First-principles data

[PBEsol] Ni3CdZn2Al12 intermetallic in P4/mmm: shear modulus = 54 GPa, Young's modulus = 136 GPa
[r²SCAN+rVV10] Cs2HgSiTe4 in Fddd: shear modulus = 6 GPa, Young's modulus = 16 GPa
[r²SCAN+U] CoCs2O6Te in P-3m1: shear modulus = 17 GPa, Young's modulus = 45 GPa
[r²SCAN] spinel magnesium thioaluminate: shear modulus = 40 GPa, Young's modulus = 103 GPa
[r²SCAN] ScNbN2 (scandium niobium nitride) in I4_1/amd: shear modulus = 174 GPa, Young's modulus = 430 GPa
[r²SCAN] ScSe2Te2Y in P2_1: shear modulus = 23 GPa, Young's modulus = 57 GPa
[r²SCAN] FeNiSb6 (iron nickel antimonide) in Pn-3: shear modulus = 62 GPa, Young's modulus = 151 GPa
[r²SCAN] Mg3Hf2TiPt6 intermetallic in I4/mmm: shear modulus = 42 GPa, Young's modulus = 116 GPa
[r²SCAN+rVV10] magnesium cyanamide in R-3m: shear modulus = 27 GPa, Young's modulus = 76 GPa
[r²SCAN] Al3VO7 in R3m: shear modulus = 73 GPa, Young's modulus = 191 GPa
[r²SCAN] Mo3C2 in Fddd: shear modulus = 160 GPa, Young's modulus = 401 GPa
[r²SCAN+D4] TaW2B3 (tantalum tungsten boride) in Cmcm: shear modulus = 217 GPa, Young's modulus = 538 GPa
[r²SCAN+rVV10] ZnBeSe2 (zinc beryllium selenide) in I-42d: shear modulus = 41 GPa, Young's modulus = 105 GPa
[r²SCAN] B3O2F5 in Cc: shear modulus = 19 GPa, Young's modulus = 45 GPa
[r²SCAN] Nb6PtGe (niobium platinum germanide) in Pm-3: shear modulus = 84 GPa, Young's modulus = 221 GPa
[r²SCAN+rVV10] BaCdSn19Sr3Zn3 in R3m: shear modulus = 17 GPa, Young's modulus = 45 GPa
[r²SCAN] Ti3AlC2 in P63/mmc: shear modulus = 139 GPa, Young's modulus = 326 GPa [experimental value: shear modulus = 124 GPa (295 K, pulse-echo ultrasound), Young's modulus = 297 GPa]
[r²SCAN] CO7SiY2 in P-1: shear modulus = 65 GPa, Young's modulus = 169 GPa
[r²SCAN+rVV10] Ag2CdGa12Te20 (silver cadmium gallium telluride) in R3: shear modulus = 14 GPa, Young's modulus = 36 GPa
[r²SCAN] Li6Mg2ZnSi3Te12 in I-4: shear modulus = 12 GPa, Young's modulus = 32 GPa
[r²SCAN+rVV10] bismuth tantalate in C2/c: shear modulus = 61 GPa, Young's modulus = 153 GPa
[r²SCAN] S2Se6 in Fddd: shear modulus = 3 GPa, Young's modulus = 8 GPa
[PBEsol] titanium digermanide in P6_222: shear modulus = 99 GPa, Young's modulus = 236 GPa
[r²SCAN] Sc3O4 (scandium oxide) in Pm-3m: shear modulus = 122 GPa, Young's modulus = 303 GPa